Simulation summary

SbScSe3 (R3m) was studied in DFT-r2SCAN, where its directional harmonic mean hole mass ⟨1/m_h*⟩⁻¹ equals 0.486 mₑ.
Within EAM (force field), Mo (molybdenum) (Im-3m) is found to have a cell volume per atom of 15.6 Å^3/atom. As measured, it has a volume of 15.57 Å³/atom (diffraction).